Computed values

formula & symmetry & case & theory & result & lab value \\
\hline
NbTaLi2O6 & Amm2 & at a pressure of 5 GPa & GGA-PBEsol & volume 13.1 Å³/atom & - \\
MgPbS2 & R3m & - & MACE-MPA-0 (machine-learned potential) & lowest optical phonon at the zone centre (negative if imaginary) 36.48 cm⁻¹ & - \\
TiLaO3 & R-3c & at a pressure of 2 GPa & DFT-LDA & calculated band gap 0.00 eV & TiLaO3 (phase not stated) at ambient pressure: band gap 0.2 eV (Mott insulating phase, approximate) \\
InTe & - & atomically thin sheet, biaxial strain ε∥ = +1% & GGA-PBE & mean electron effective mass 0.14 m_e & - \\
PtNi3 & Pm-3m & constrained to the Ni3Fe lattice & GGA-PBEsol & density of states within about 0.2 eV of the Fermi level 1.633 states/eV per atom; spin polarisation near the Fermi level -45.85 %; shear modulus (Hill average) 138.1 GPa; Young's modulus (Hill average) 368.0 GPa; elastic constant C11 473.3 GPa; elastic constant C12 312.9 GPa & - \\
FeNaKF4 & I4mm & at a pressure of 12 GPa & PBE0 & net magnetic moment 0.00 μB/atom & - \\
MoSeTe & P-6m2 & (0001) biaxial strain, ε = +1% & DFT-LDA & energy relative to the unstrained cell 2.342 meV/atom; mean in-plane stress, positive in tension 1.940 GPa & - \\
GaInN2 & P4/mmm & - & GGA-PBEsol & formation energy 0.12 eV/atom & - \\
Ti2Pb2P3F3 & Pmmm & -4.5% biaxial strain in (001), no Poisson relaxation & SevenNet-0 (machine-learned potential) & energy relative to the unstrained cell 50.69 meV/atom; mean in-plane stress, positive in tension -11.28 GPa & - \\
LaCaBaAsO6 & F-43m & - & GGA-PBE & density 5.477 g/cm³; mean distance to the nearest neighbour 2.137 Å; lattice constant a 8.392 Å; mean distance from the La site to its 6 nearest neighbours 2.325 Å & - \\
Zn3SiO5 & P4/nmm & (001) biaxial strain, ε = -0.5% & PBE0@PBE & calculated band gap 4.22 eV & - \\
CaNi2O4 & Cmcm & - & GGA-PBE & formation energy -1.38 eV/atom & - \\
NbN & Fm-3m & - & GGA-PBE & elastic constant C44 83.37 GPa; Poisson's ratio (Hill average) 0.310; longitudinal speed of sound in a polycrystal 7.700 km/s; transverse speed of sound in a polycrystal 4.040 km/s; elastic Debye temperature 608.4 K & C44 117 GPa (295 K, neutron scattering), Poisson's ratio 0.26 (sound velocity), Debye temperature 363 K (calorimetric, heat capacity); NbN (hexagonal epsilon-NbN, P63/mmc): longitudinal speed of sound 8.77 km/s (ceramic, 300 K, ultrasonic interferometry), transverse speed of sound 4.91 km/s (ceramic, 300 K, ultrasonic interferometry) \\
HfTi2BaO6 & I-42m & - & GGA-PBEsol & formation energy -2.98 eV/atom & - \\
GeSnS2Se2 & - & atomically thin sheet & GGA-PBEsol & ionization energy 5.89 eV & - \\
MoVP2F2 & P-6m2 & - & LAK & density of states within about 0.2 eV of the Fermi level 0.689 states/eV per atom; spin polarisation near the Fermi level 44.58 %; largest spin moment on one atom 0.467 μB & - \\